DFT results

Crystal & Space group & Case & measured & Method & Remark & Result \\
\hline
AlLaSc$_{2}$O$_{6}$ & R3, No. 146 & - & - & PBE0 & - & calculated band gap 6.64 eV \\
HfO2 & Pca21 & +2.4% biaxial strain in the (001) plane & unstrained HfO2 (phase not stated): band gap 6.0 eV & PBEsol & - & calculated band gap 4.33 eV \\
GaCu$_{2}$YO$_{4}$ & P$\bar{3}$m1, No. 164 & - & - & MACE-MPA-0 (machine-learned potential) & - & lowest optical phonon at the zone centre (negative if imaginary) 39.38 cm⁻¹ \\
tetragonal InLiO$_{2}$ & - & uniaxial [001] strain of -1% & - & PBEsol & - & energy relative to the unstrained cell 0.209 meV/atom; uniaxial stress, positive in tension -0.615 GPa \\
MgSiN$_{2}$ & P3m1, No. 156 & - & MgSiN2 (Pna21): smallest direct gap 6.35 eV (film, optical transmittance) & LDA & - & calculated smallest direct gap 1.825 eV \\
tetragonal PtS & - & (100) biaxial strain, ε = +1.5% & - & MACE-MPA-0 (machine-learned potential) & without LO-TO splitting & highest zone-center phonon 376 cm-1 \\
cubic SrTiO3 & Pm-3m & at 16 GPa & SrTiO3 (cubic perovskite, Pm-3m) at ambient pressure: smallest direct gap 3.77 eV (single crystal, 300 K, spectroscopic ellipsometry) & HSE03 & - & calculated smallest direct gap 3.450 eV \\
TaNb2VO10 & Pm & at 3 GPa & - & PBE & - & volume 13.2 Å³/atom \\
Pt$_{3}$Co$_{3}$Fe$_{2}$ & P4mm, No. 99 & - & - & EAM (force field) & - & bulk modulus 195 GPa \\
rock-salt SnP & Fm$\bar{3}$m, No. 225 & - & - & r²SCAN & doubtful: it includes the strain energy of another functional's geometry & energy relative to the P-3m1 structure -13.40 meV/atom \\
CuTi$_{3}$ & Pm$\bar{3}$n, No. 223 & lattice fixed to that of Ti$_{3}$Au & - & r²SCAN & - & mean distance to the nearest neighbour 2.620 Å; mean distance from the Cu site to its 12 nearest neighbours 2.845 Å \\
Mg4ZnO5 & R-3m & -3% biaxial strain in the (10-10) plane & - & PBE & - & volume 9.3 Å³/atom \\
half-Heusler FeTaSb & F$\bar{4}$3m, No. 216 & biaxially strained by +1% in the (001) plane, cell otherwise fixed & - & PBEsol & - & lowest optical phonon at the zone centre (negative if imaginary) 174.4 cm⁻¹; mean electronic relative permittivity 21.30; long-wavelength refractive index (mean over directions) 4.615 \\
IrCo & P4mm, No. 99 & - & - & r²SCAN & - & magnetic moment 1.11 μB/atom \\
L10 ZnPt & P4/mmm, No. 123 & (001) biaxial strain, ε = +2% & - & PBE & doubtful & energy relative to the unstrained cell 4.176 meV/atom \\
Mn$_{2}$SeTe & - & ultrathin sheet & - & HSE06 & doubtful: this k-mesh is coarse for a metal & work function 4.73 eV \\